First-principles data

formula & space group & system & theory & remark & result & measured \\
\hline
wurtzite-stannite Cu$_{2}$CdGeS$_{4}$ & Pmn2$_{1}$ & - & revPBE+D3 & - & formation energy -0.39 eV per atom & - \\
zircon-type LuVO$_{4}$ & - & - & r²SCAN0 & the highest of several in any direction & ω$_{LO}$(q → 0) 1019 cm⁻¹ & - \\
Cs$_{2}$CdGe$_{3}$S$_{8}$ & P2$_{1}$2$_{1}$2$_{1}$ & - & vdW-DF2 & - & cell volume per atom 31.3 A^3/atom & volume 28.32 Å³/atom (293 K, diffraction) \\
rock-salt AgBr & Fm-3m & on the r2SCAN structure & r²SCAN with independent particles and G0W0's gap, where absorption reaches 1 per μm & by direct transitions alone, 1.82 eV above the indirect gap & calculated optical bandgap 4.10 eV & band gap 2.69 eV (an indirect gap, at 4.2 K, by optical absorption, on a pure crystal) \\
covellite CuS & P63/mmc & - & MS2 & - & formation energy -0.11 eV per atom & formation enthalpy -54.6 kJ/mol (covellite, 298 K) \\
α-KNO$_{3}$ & Pnma & geometry optimized at the r²SCAN-D4 level & r2SCAN & of the electrons alone, at long wavelengths & refractive index (RI) 1.45; double refraction 0.164 & refractive index 1.44 (orthorhombic nitre, at 589 nm, mean refractive index), size of the birefringence 0.17 (orthorhombic nitre, at 589 nm) \\
Sc$_{5}$Ge$_{3}$ & P6$_{3}$/mcm & - & RPBE & - & lattice parameter a 8.036 Å; unit-cell edge length c 5.971 Å & a = 7.94, c = 5.88 Å (hexagonal) \\
Cs3Cu2I5 & Pnma & - & vdW-DF-cx & - & cell volume per atom 41.0 A^3/atom & volume 42.57 Å³/atom (diffraction) \\
cubic spinel CdCr$_{2}$O$_{4}$ & - & - & r²SCAN+U, harmonic & without LO-TO splitting & maximum zone-center phonon frequency (no LO-TO splitting) 692 cm⁻¹ & highest zone-centre phonon 647 cm⁻¹ (cubic spinel, single crystal, 290 K, Raman scattering) \\
MnP-type PdGe & - & - & B3LYP & - & lattice parameter a 5.897 Å; b 3.649 Å; unit-cell edge length c 6.341 Å & a = 5.782, b = 3.481, c = 6.259 Å (on the paper's own axes) \\
Ce3Al & P63/mmc & - & LDA & - & net spin moment 0.00 μB/atom & - \\
monoclinic NaNiO$_{2}$ & - & - & B3LYP & - & formation energy -1.46 eV per atom & - \\